Sn$_{6}$V$_{6}$Y (P6/mmm); r²SCAN; unit cell dimension a 5.477 Å; lattice constant c 9.219 Å; vs observed: a = 5.52, c = 9.168 Å (MgFe6Ge6-type hexagonal, single crystal, 300 K, single-crystal X-ray diffraction)
GaS2 (P-1), Si substituting for Ga, 1 in 12; r2SCAN+D3(BJ); unit cell dimension a 3.746 Å; unit cell dimension b 4.994 Å; lattice constant c 7.441 Å; average bond length at the dopant site (4 nearest neighbors) 2.164 Å; ΔV/V (per-atom volumes) 0.502 %
β-cristobalite SiO$_{2}$ (I$\bar{4}$2d), substitutional Ir on the Si site, x_Ir = 25%; HSE06; unit cell dimension a 4.840 Å; lattice constant c 8.218 Å; average bond length at the dopant site (4 nearest neighbors) 1.890 Å; ΔV/V (per-atom volumes) 4.379 %
Ta$_{2}$MgS$_{4}$ (Imm2), substitutional N on the S site (4-fold site), 1 of 20 replaced; r²SCAN; unit cell dimension a 3.334 Å; unit cell dimension b 13.36 Å; lattice constant c 5.718 Å; average bond length at the dopant site (4 nearest neighbors) 2.073 Å; ΔV/V (per-atom volumes) -0.771 %
HfTiS3Se (P-1), Y substituting for Hf (site 1 of 2), 1 in 4; r2SCAN+D3(BJ); unit cell dimension a 3.602 Å; unit cell dimension b 6.248 Å; lattice constant c 12.04 Å; average bond length at the dopant site (6 nearest neighbors) 2.647 Å; ΔV/V (per-atom volumes) -0.023 %
AgYCaS$_{3}$ (P2$_{1}$/m); r²SCAN; unit cell dimension a 7.400 Å; unit cell dimension b 3.938 Å; lattice constant c 9.514 Å
Hf$_{8}$Si (I4/mmm), substitutional Zr on the Hf site (next to 10 Hf and 2 Si), 1 of 24 replaced; r²SCAN; unit cell dimension a 9.395 Å; lattice constant c 4.268 Å; average bond length at the dopant site (12 nearest neighbors) 3.097 Å; ΔV/V (per-atom volumes) 0.148 %
Cd$_{5}$Se$_{3}$Te$_{2}$ (I$\bar{4}$m2), substitutional Ag on the Cd site (site 3 of 3), 1 of 15 replaced; r²SCAN; unit cell dimension a 4.426 Å; lattice constant c 31.73 Å; average bond length at the dopant site (4 nearest neighbors) 2.706 Å; ΔV/V (per-atom volumes) -0.702 %
GaRhVTi (F$\bar{4}$3m); r²SCAN; unit cell dimension a 6.132 Å
Sr2LuBiO6 (P21/c), Y substituting for Lu, 1 in 4; r²SCAN; unit cell dimension a 5.867 Å; unit cell dimension b 5.963 Å; lattice constant c 10.19 Å; average bond length at the dopant site (6 nearest neighbors) 2.228 Å; ΔV/V (per-atom volumes) 0.580 %
AlIn$_{6}$P$_{3}$As$_{4}$ (Cm); r²SCAN; unit cell dimension a 6.720 Å; unit cell dimension b 3.904 Å; lattice constant c 22.82 Å
PoS (P1); PBEsol; unit cell dimension a 4.043 Å; unit cell dimension b 4.280 Å; lattice constant c 10.79 Å
D024 Pd$_{3}$Ti, substitutional Mg on the Ti site (site 2 of 2), 1 of 12 replaced; r²SCAN; unit cell dimension a 5.517 Å; lattice constant c 8.969 Å; average bond length at the dopant site (12 nearest neighbors) 2.792 Å; ΔV/V (per-atom volumes) 0.151 %
Mg3HfPd4 (P4/mmm); r²SCAN; unit cell dimension a 3.263 Å; lattice constant c 12.40 Å; volumetric mass density 8.516 g/cm3; ⟨d$_{NN}$⟩ 2.761 Å; shortest interatomic distance d$_{min}$ 2.744 Å
In$_{5}$RhYb (P4/mmm); r²SCAN; unit cell dimension a 4.617 Å; lattice constant c 7.461 Å; vs observed: a = 4.604, c = 7.447 Å (single crystal, single-crystal X-ray diffraction)
Ru$_{4}$SrBa$_{3}$O$_{12}$ (Pm), substitutional Na on the Ba site (site 2 of 3), 1 of 6 replaced; PBEsol; unit cell dimension a 5.572 Å; unit cell dimension b 7.888 Å; lattice constant c 5.573 Å; average bond length at the dopant site (12 nearest neighbors) 2.791 Å; ΔV/V (per-atom volumes) -1.543 %